Ba3GeO5 (P-43m, #215) by OFR2 => calculated E_g (direct) 2.464 eV
Ga4B4As6BiSb (Pm) by LDA (remark: doubtful: the gap is so narrow that the bands may be crossed or inverted) => calculated E_g (direct) 0.107 eV
high-temperature hexagonal barium aluminum oxide, +2.4% uniaxial deformation along [0001], cell otherwise fixed by B3PW91 => calculated E_g (direct) 6.073 eV [measured: BaAl2O4 (P63): optical gap 6.5 eV (roughly, at 10 K, by ultraviolet excitation spectroscopy, on a powder)]
Ir4Sb4TeS3 (R3, #146), constrained to the Ir4Bi4TeS3 lattice by HSE06 => calculated E_g (direct) 1.958 eV, median of the optical transition energies 4.421 eV
HgZn4S3Se2 (Imm2), +2.4% biaxial strain in the (100) plane, other dimensions held by OFR2 => calculated E_g (direct) 0.811 eV
C2F6Hg2O6S2 (P-1, #2), P = 1.5 GPa by r²SCAN+D3(BJ) => calculated E_g (direct) 4.013 eV
wolframite-type scandium orthotantalate (P2/c, #13), +2.4% uniaxial deformation along [010], cell otherwise fixed by GW (G0W0@HSE06) => calculated E_g (direct) 6.420 eV
BaHSI (P63mc, #186) by LDA => calculated E_g (direct) 3.795 eV
lanthanum aluminium oxide (Imma, #74) by HSE12 => calculated E_g (direct) 5.724 eV [measured: LaAlO3 (perovskite, R-3c): band gap 5.6 eV]
LaYTa2O8 (C2, #5), biaxial ε_∥ = +2%, (001) plane by HSE06@PBE => calculated E_g (direct) 6.232 eV
InNbO4 (P2/c), +1.5% uniaxial strain along [010] by GW (G0W0@HSE06) => calculated E_g (direct) 5.313 eV, median of the optical transition energies 9.340 eV
dibismuth tetroxide (C2/c, #15) by PBEsol => calculated E_g (direct) 1.248 eV [measured: optical gap 2.0 eV (monoclinic, powder, UV-Vis diffuse reflectance)]
C6Br4O6Ru2 (C2/m) by HSE06+D3 => calculated E_g (direct) 3.588 eV
Li4SnSiS6 (P1, #1), uniaxial [100] strain of +3% by PBEsol => calculated E_g (direct) 2.353 eV
BaScAgSe3 (P21/m) by HSE06 => calculated E_g (direct) 1.603 eV
Li2SnGeS4 (Cm, #8) by PBE0 => calculated E_g (direct) 3.389 eV
PbMgSn3Se2Te3 (Amm2, #38), biaxial ε_∥ = -0.5%, (001) plane by HSE06 => calculated E_g (direct) 0.547 eV
LuBiO4 (P21/c, #14), uniaxial [001] strain of +1% by AK13 => calculated E_g (direct) 1.532 eV
C2N4O4Se3 (C2/c, #15), constrained to the C2N4O4S3 lattice by r²SCAN+D3(BJ)-ATM => calculated E_g (direct) 1.250 eV
CsTaAs2O8 (C2/m, #12) by LC-ωPBE => calculated E_g (direct) 10.81 eV
digallium trisulfide (R-3m, #166), P = 4.5 GPa by HSE06+D3(BJ) => calculated E_g (direct) 1.331 eV [measured: Ga2S3 (Cc) at ambient pressure: band gap 3.2 eV]
ZrHfSnS6 (P3m1, #156), constrained to the ZrHfSnSe6 lattice by HSE06 => calculated E_g (direct) 2.595 eV
Zr2S2TeSe (Pmc21, #26) by HSE06+D3(BJ) => calculated E_g (direct) 0.523 eV
Ga5AlP3As3 (P3m1, #156) by HSE06 => calculated E_g (direct) 1.839 eV
Bi8O8Te3S (P4/mmm, #123) by HSE06 (remark: doubtful) => calculated E_g (direct) 1.343 eV
Au3BrI2 (Imm2, #44) by PBEsol (remark: doubtful: the gap is so narrow that the bands may be crossed or inverted) => calculated E_g (direct) 0.321 eV
In5As3S3 (Pmm2), +2.4% biaxial strain in the (010) plane by PBE0 => calculated E_g (direct) 1.590 eV
carbon ditelluride (P42/mnm, #136), P = 4 GPa by MN12-SX => calculated E_g (direct) 1.472 eV
MgHgSe2 (I-42d) by HSE06 => calculated E_g (direct) 1.640 eV
In7Te10 (R32, #155), biaxial ε_∥ = +1.5%, (0001) plane by r2SCAN => calculated E_g (direct) 1.319 eV
ZrMoWO8 (Cm, #8) by evGW0@PBEsol => calculated E_g (direct) 4.996 eV
BeAs2 (P21/c, #14), P = 5 GPa by PBEsol0 => calculated E_g (direct) 2.093 eV